* Ru3Zn (space group P-6m2), -1% (10-10) biaxial strain: DFT (r2SCAN) density of states within about 0.2 eV of the Fermi level 0.564 states/eV per atom, mean Fermi velocity 5.185 10⁵ m/s, energy relative to the unstrained cell 4.476 meV/atom, mean in-plane stress, positive in tension -5.508 GPa
* In (space group Cmcm): vdW-DF-C09 density of states within about 0.2 eV of the Fermi level 0.456 states/eV per atom, Drude plasma energy (mean over directions) 9.747 eV, resistivity times mean free path, ρλ (mean over directions) 7.781 10⁻¹⁶ Ω m², energy relative to the I4/mmm structure 3.35 meV/atom [measured: In (I4/mmm): plasma energy 10.9 eV (unrestricted Drude plus two-Lorentz fit)]
* L10 TiAl, uniaxial strain ε = -2% along [001]: optB88-vdW density of states within about 0.2 eV of the Fermi level 0.913 states/eV per atom, mean Fermi velocity 3.621 10⁵ m/s, energy relative to the unstrained cell 2.194 meV/atom, uniaxial stress, positive in tension -2.011 GPa
* Sr2MgLi (space group P4mm): rVV10 density of states within about 0.2 eV of the Fermi level 0.614 states/eV per atom, mean Fermi velocity 3.807 10⁵ m/s
* Zr2Pb2CGe3 (space group Pmm2): DFT (PBEsol) density of states within about 0.2 eV of the Fermi level 0.568 states/eV per atom
* NbW3CN3 (space group Amm2): r2SCAN+SOC density of states within about 0.2 eV of the Fermi level 0.352 states/eV per atom
* CoRuAg (space group I4mm): WC density of states within about 0.2 eV of the Fermi level 1.284 states/eV per atom, mean Fermi velocity 2.579 10⁵ m/s, spin polarisation near the Fermi level -5.42 %, largest spin moment on one atom 0.797 μB
* HfGe (space group Pnma): DFT (PBEsol) density of states within about 0.2 eV of the Fermi level 0.207 states/eV per atom
* HfMoS4 (space group R3m): HSE06+D3(BJ) density of states within about 0.2 eV of the Fermi level 0.146 states/eV per atom
* TiNiAl2 (space group P4/mmm): rSCAN density of states within about 0.2 eV of the Fermi level 0.566 states/eV per atom, mean Fermi velocity 4.142 10⁵ m/s
* Ca2YS3 (space group P-3m1): DFT (PBEsol) density of states within about 0.2 eV of the Fermi level 0.215 states/eV per atom, shear modulus (Hill average) 49.01 GPa, Young's modulus (Hill average) 120.4 GPa, elastic constant C11 136.3 GPa, elastic constant C12 36.33 GPa, elastic constant C13 49.00 GPa
* ordered Ba0.75Sr0.25 (space group P4/mmm): r2SCAN-L (remark: doubtful: the average over energy may be far from the value at the Fermi level itself, and can even change the other way) density of states within about 0.2 eV of the Fermi level 1.435 states/eV per atom
* IrPtSi2 (space group Pmn21): v2-sregTM density of states within about 0.2 eV of the Fermi level 0.130 states/eV per atom
* Sr2Au (space group I4/mmm): rMS-RPBEl (remark: doubtful) density of states within about 0.2 eV of the Fermi level 0.834 states/eV per atom
* TiIrAl3 (space group P3m1): optB88-vdW density of states within about 0.2 eV of the Fermi level 0.602 states/eV per atom
* SrZn3Ag2 (space group P6/mmm): DFT (r2SCAN) density of states within about 0.2 eV of the Fermi level 0.445 states/eV per atom, Drude plasma energy (mean over directions) 6.613 eV, Drude plasma energy (in the basal plane) 6.314 eV, Drude plasma energy (along c) 7.173 eV, resistivity times mean free path, ρλ (mean over directions) 10.89 10⁻¹⁶ Ω m², resistivity times mean free path, ρλ (in the basal plane) 11.44 10⁻¹⁶ Ω m²
* LaScGa4 (space group P6/mmm): hybrid DFT (HSE06) density of states within about 0.2 eV of the Fermi level 0.454 states/eV per atom
* GaAlNAs (space group P2221), -1% (010) biaxial strain: N12-SX (remark: doubtful: the average over energy may be far from the value at the Fermi level itself, and can even change the other way) density of states within about 0.2 eV of the Fermi level 0.087 states/eV per atom
* Nb2RuMo (space group C2/m): SG4 density of states within about 0.2 eV of the Fermi level 0.724 states/eV per atom, mean Fermi velocity 5.362 10⁵ m/s
* MoPd3 (space group I4/mmm): DFT (r2SCAN) density of states within about 0.2 eV of the Fermi level 0.715 states/eV per atom, mean Fermi velocity 4.041 10⁵ m/s, shear modulus (Hill average) 94.39 GPa, Young's modulus (Hill average) 249.2 GPa, elastic constant C11 309.0 GPa, elastic constant C12 205.4 GPa
* V2CuC (space group R-3m), using the V2RhC cell parameters: r2SCAN+SOC density of states within about 0.2 eV of the Fermi level 0.738 states/eV per atom, mean Fermi velocity 2.897 10⁵ m/s
* Ti2Nb2Ru (space group R-3m): LDA (VWN) density of states within about 0.2 eV of the Fermi level 1.199 states/eV per atom
* MgAu2Al (space group P4/mmm): DFT (r2SCAN) density of states within about 0.2 eV of the Fermi level 0.247 states/eV per atom, mean Fermi velocity 11.77 10⁵ m/s, Drude plasma energy (mean over directions) 8.061 eV, Drude plasma energy (in the basal plane) 8.556 eV, Drude plasma energy (along c) 6.966 eV, resistivity times mean free path, ρλ (mean over directions) 10.15 10⁻¹⁶ Ω m²
* MgLuPt2Al2 (space group P-3m1): HSE12s+SOC density of states within about 0.2 eV of the Fermi level 0.370 states/eV per atom
* Pt2CuAl (space group Pmmm): DFT (LDA) density of states within about 0.2 eV of the Fermi level 0.234 states/eV per atom, energy relative to the I4/mmm structure 25.27 meV/atom
* LaCuAs2 (space group R-3m), using the LaIrAs2 cell parameters: hybrid DFT (HSE06) density of states within about 0.2 eV of the Fermi level 0.714 states/eV per atom, mean Fermi velocity 5.475 10⁵ m/s
* CdCoOS (space group P4/nmm): DFT (PBEsol) density of states within about 0.2 eV of the Fermi level 0.626 states/eV per atom, spin polarisation near the Fermi level -24.88 %, shear modulus (Hill average) 17.04 GPa, Young's modulus (Hill average) 48.18 GPa, elastic constant C11 242.3 GPa, elastic constant C12 121.2 GPa
* Sc3FeO (space group Pm-3m), -1.5% (111) biaxial strain, out-of-plane dimension fixed: DFT (PBEsol) density of states within about 0.2 eV of the Fermi level 1.078 states/eV per atom, spin polarisation near the Fermi level 19.54 %, largest spin moment on one atom 2.066 μB, energy relative to the unstrained cell 5.618 meV/atom, mean in-plane stress, positive in tension -4.076 GPa
* CuPdAs (space group P4/nmm), on the lattice of RhPdAs: DFT (LDA) density of states within about 0.2 eV of the Fermi level 0.450 states/eV per atom
* SrAgBi (space group I41md): DFT (r2SCAN) density of states within about 0.2 eV of the Fermi level 0.181 states/eV per atom
* TiSnSe4 (space group C2/m), +2.4% biaxial strain in the (100) plane, other dimensions held: OFR2 density of states within about 0.2 eV of the Fermi level 0.364 states/eV per atom
* Nb3Se2Te4 (space group P3m1), at 2 GPa: DFT (LDA) density of states within about 0.2 eV of the Fermi level 0.963 states/eV per atom